Task: estimate the r2SCAN result for RbSbF6 (R-3).
Answer: heat of formation -2.79 eV atom⁻¹

Q: What does r2SCAN give for NaCuCdS2 (P3m1)?
A: The volume is 20.0 Å³/atom.

Task: estimate the r2SCAN result for NaCl-type CoH.
Answer: calculated electronic band gap 0.22 eV

Task: estimate the HSE06 result for Hg6(PF6)Te4F3 (R3).
Answer: calculated electronic band gap 3.60 eV

Q: What does r2SCAN+rVV10 give for Zn2AlSbSe2 (Pmn21)?
A: The volume is 24.6 Å³/atom.

Q: What does optB86b-vdW give for RbPd2Se3 (R-3m)?
A: The theoretical density is 5.65 g/cm3 and the energy above the convex hull of competing phases is 13 meV per atom.

Task: estimate the optB86b-vdW result for MgPtI6 (P-31m).
Answer: volume 36.4 Å³/atom

Task: estimate the HSE06 result for SbF3 (Pnma).
Answer: calculated electronic band gap 6.30 eV
In the lab, SbF3 (Ama2) shows an optical gap of 4.3 eV (UV-vis-NIR absorption edge).

Task: estimate the PBEsol result for KNa3Ra2 (P63/mmc).
Answer: Allen–Dynes logarithmic average frequency 5.2 meV and λ_ep⟨(ħω)²⟩ 13 meV²

Q: What does PBEsol give for KAgI2 (I4/mcm)?
A: The theoretical density is 5.04 g/cm3.

Task: estimate the r2SCAN+rVV10 result for EuCuCl4 (Fddd).
Answer: volume 24.6 Å³/atom

Q: What does r2SCAN give for ThRh2 (P63/mmc)?
A: The heat of formation is -0.84 eV atom⁻¹.

Q: What does r2SCAN give for ThAu2Pb (Fm-3m)?
A: The heat of formation is -0.59 eV atom⁻¹.

Q: What does r2SCAN give for Ga2AsSeCl (Pmn21)?
A: The effective mass of electrons is 0.23 m₀.

Task: estimate the PBEsol result for Pd3CuIn2 (P-3m1).
Answer: heat of formation -0.43 eV atom⁻¹

Task: estimate the r2SCAN+rVV10, from the Fermi surface result for CsTaTe3 (P63/mmc).
Answer: mean plasma energy ħω_p 1.06 eV

Q: What does r2SCAN+rVV10 give for Y4Nb3VO16 (P-4)?
A: The magnetic moment is 0.00 μ_B/atom.

Q: What does r2SCAN give for BaPdSb (P63/mmc)?
A: The heat of formation is -1.03 eV atom⁻¹.

Task: estimate the HSE06 result for LiCuF2 (R-3m).
Answer: calculated direct band gap 4.61 eV

Task: estimate the DD-r2SCANH with spin-orbit coupling result for NaYO2 (R-3m).
Answer: calculated electronic band gap 7.60 eV

Task: estimate the r2SCAN result for IrO3 (R-3c).
Answer: heat of formation -0.61 eV atom⁻¹

Task: estimate the r2SCAN+rVV10 result for TlInTe (P-3m1).
Answer: heat of formation -0.28 eV atom⁻¹

Q: What does r2SCAN give for HfAuBe (P63/mmc)?
A: The theoretical density is 13.33 g/cm3, the energy above the convex hull of competing phases is 84 meV per atom, the E_coh is 4.93 eV atom⁻¹ and the DOS at the Fermi level is 0.71 per eV per atom.

Task: estimate the r2SCAN+rVV10 result for PtTaTe5 (Cmcm).
Answer: volume 28.2 Å³/atom